Simulation summary

| crystal | symmetry | system | functional | remark | result | measured |
|---|---|---|---|---|---|---|
| BaMn<sub>3</sub>Co<sub>4</sub>O<sub>12</sub> | Im-3, No. 204 | - | PBE+U | - | atomic volume 10.3 Å3/atom | - |
| ScTe3 | - | sheet | r2SCAN | doubtful | electron work function 5.22 eV | - |
| ZrTiSe<sub>2</sub>Te<sub>2</sub> | - | nanosheet | r2SCAN | - | wavenumber of the lowest-lying optical phonon at the Brillouin zone centre (negative if imaginary) 51.67 1/cm | - |
| Pb<sub>2</sub>ZrNbO<sub>6</sub> | P4mm, No. 99 | - | SevenNet-0 (machine-learned potential) | - | wavenumber of the lowest-lying optical phonon at the Brillouin zone centre (negative if imaginary) -25.53 1/cm | - |
| FeCo<sub>9</sub> | Amm2, No. 38 | uniaxial strain ε = -3% along [010] | EAM (force field) | - | E<sub>strain</sub> 5.674 meV atom⁻¹; applied uniaxial stress (σ > 0 for tension) -6.155 GPa | - |
| Ni<sub>2</sub>InSb | P2<sub>1</sub>, No. 4 | at 3 GPa | MACE-MPA-0 (machine-learned potential) | - | atomic volume 16.2 Å3/atom | - |
| SnCd<sub>2</sub>Se<sub>2</sub>Te | P3m1, No. 156 | at 1.5 GPa | PBEsol | - | density of states N(E) averaged over approximately E<sub>F</sub> ± 0.2 eV 0.149 states/eV per atom | - |
| ZnPbSeTe | P3m1 | on the lattice of ZnHgSeTe | PBE | - | total density of states (TDOS) at E<sub>F</sub> 0.036 states/eV per atom | - |
| zinc-blende nickel oxide | - | - | MACE-MPA-0 (machine-learned potential) | - | polycrystalline shear modulus in the Voigt-Reuss-Hill approximation 38.33 GPa; VRH Young's modulus 105.9 GPa; elastic modulus C<sub>11</sub> 184.9 GPa; elastic modulus C<sub>12</sub> 132.1 GPa; elastic modulus C<sub>44</sub> 49.21 GPa | NiO (Fm-3m): shear modulus = 90.8 GPa (at 298 K, from the elastic constants), Young's modulus = 231.9 GPa (single crystal, 298 K) |
| Os<sub>3</sub>NiSb<sub>3</sub>As<sub>5</sub> | Pm, No. 6 | (001)-plane biaxial strain: -1% | PET-OMat-S (machine-learned potential) | - | E<sub>strain</sub> 3.097 meV atom⁻¹; direction-averaged in-plane stress σ<sub>ip</sub> (positive for tension) -2.691 GPa | - |
| defect chalcopyrite manganese thiogallate | - | moments aligned ferromagnetically | HSE06 | - | calculated band gap 2.89 eV | MnGa2S4 (I-4): band gap = 3.47 eV (single crystal, in the basal plane, spectroscopic ellipsometry) |
| MoCu2Al | F-43m | - | SevenNet-0 (machine-learned potential) | - | polycrystalline shear modulus in the Voigt-Reuss-Hill approximation 18.48 GPa; VRH Young's modulus 53.50 GPa; elastic modulus C<sub>11</sub> 170.9 GPa; elastic modulus C<sub>12</sub> 168.5 GPa; elastic modulus C<sub>44</sub> 56.14 GPa; VRH Poisson's ratio 0.447 | - |
| HfTaMo<sub>2</sub>Si<sub>4</sub> | Pmmm, No. 47 | - | TPSS | doubtful: it includes the strain energy of another functional's geometry | E<sub>f</sub> -0.24 eV atom⁻¹ | - |
| Co3Cu5 | P2/m | - | LDA | - | density of states N(E) averaged over approximately E<sub>F</sub> ± 0.2 eV 0.861 states/eV per atom; spin polarization near E<sub>F</sub> -58.73 %; largest single-site spin moment (m<sub>max</sub>) 1.619 μ_B | - |
| TaReS2Se2 | P3m1 | - | AM05 | - | density of states N(E) averaged over approximately E<sub>F</sub> ± 0.4 eV 0.658 states/eV per atom; largest single-site spin moment (m<sub>max</sub>) 0.018 μ_B | - |
| molybdenum ditelluride | - | nanosheet | revPBE | - | ionization potential (IP) 4.71 eV | - |
| CuBiSeTe | R3m, No. 160 | - | PBEsol | - | atomic volume 30.0 Å3/atom | - |
| F$_{6}$InRb$_{2}$Sc | Fm$\bar{3}$m | - | PBEsol | - | atomic volume 19.1 Å3/atom | - |
| YCo6Ga6 | Immm | - | PBE | - | atomic volume 13.7 Å3/atom | - |
| GeSi2N4 | P21/m | +3% shear strain between [010] and [100] | PBE0@PBE | - | calculated band gap 5.71 eV | - |
| B<sub>5</sub>P<sub>3</sub>As<sub>2</sub> | R3m, No. 160 | (0001)-plane biaxial strain: +1% | GFN1-xTB (tight binding) | - | calculated minimum vertical band gap 2.665 eV | - |
| Ca<sub>2</sub>ZrTiO<sub>6</sub> | P4/mmm, No. 123 | at 6 GPa | RPBE | - | calculated band gap 1.81 eV | - |
| AgI | F-43m | - | PBE+D4 | - | calculated minimum vertical band gap 1.345 eV | band gap = 2.8 eV (zincblende) |
| CuGaW<sub>2</sub>O<sub>8</sub> | P2, No. 3 | +1.5% [001]/[010] shear strain | PBEsol | - | E<sub>strain</sub> 0.571 meV atom⁻¹; shear stress component 1.142 GPa | - |